| Formula | Space group | Case | Theory | Average volume per atom [Å³/atom] | observed |
|---|---|---|---|---|---|
| TaAl | Pm-3m, cubic | - | DFT-PBE | 16.8 | - |
| CrMnAl24 | C2/m, monoclinic | - | DFT-PBE | 16.2 | - |
| LaTaO4 | P-4m2 | - | DFT (r2SCAN) | 12.5 | LaTaO4 (Cmc21): volume 13.61 Å³/atom (diffraction) |
| fluorite-type CoSi2 | - | +0.8% biaxial strain in the (001) plane | vdW-DF2 | 13.8 | unstrained CoSi2 (Fm-3m): volume 12.87 Å³/atom (diffraction) |
| NbV4Mo | F-43m, cubic | - | PET-OMAD-S (machine-learned potential) | 14.2 | - |
| SrCaNi5Zn5 | Cmm2, orthorhombic | +3% uniaxial strain along [100] | DFT (LDA) | 14.8 | - |
| TiWO5 | Pmc21 | -2% biaxial strain in the (001) plane | DFT-PBE | 16.0 | - |
| wurtzite MgO | P63mc, hexagonal | at 3 GPa | SCAN | 10.7 | MgO (Fm-3m) at ambient pressure: volume 9.31 Å³/atom (296 K, diffraction) |
| ordered Cd0.5Hg0.5Se | P-4m2, tetragonal | - | DFT-PBEsol | 28.6 | - |
| Li3Fe3MnO8 | R-3m, rhombohedral | - | PBE+U | 9.9 | - |
| ZrSiO4 | P-4m2, tetragonal | - | DFT (LDA) | 9.7 | ZrSiO4 (I41/amd): volume 10.88 Å³/atom (diffraction) |
| SnPtS4 | P2/m | -2.25% biaxial strain in the (001) plane | PBE+D3(BJ) | 19.3 | - |
| K2VCrF8 | P2/c, monoclinic | - | PBE+U | 15.2 | - |
| cubic PbZrO3 | - | - | DFT-PBE | 14.8 | PbZrO3 (Pbam): volume 14.27 Å³/atom (100 K, diffraction) |
| BaPbTi2O6 | Amm2, orthorhombic | - | DFT-PBEsol | 12.5 | - |
| Ge2SiN4 | R3m | - | DFT-PBEsol | 9.5 | - |
| HfNF | F-43m, cubic | -2.4% uniaxial strain along [111] | DFT-PBEsol | 11.2 | - |
| LiOH | P4/nmm | +2% biaxial strain in the (001) plane | DFT (LDA) | 8.1 | unstrained LiOH (P4/nmm): volume 9.08 Å³/atom (diffraction) |
| MnP-type PtGe | Pnma | +0.75% biaxial strain in the (001) plane | DFT (LDA) | 15.9 | unstrained PtGe (Pnma): volume 16.08 Å³/atom (diffraction) |
| WTaNbC3 | P3m1, trigonal | - | DFT-PBE | 11.0 | - |
| NiIn2TiO6 | P-6m2, hexagonal | - | DFT (LDA) | 11.2 | - |
| ordered Sn0.25Ge0.75Se0.25Te0.75 | Cm, monoclinic | +2% biaxial strain in the (001) plane | SevenNet-0 (machine-learned potential) | 28.5 | - |
| Ag2Ga | P-62m, hexagonal | - | DFT-PBE | 17.3 | - |
| TaSbO5 | P2/m | -1.2% biaxial strain in the (001) plane | DFT-PBEsol | 12.1 | - |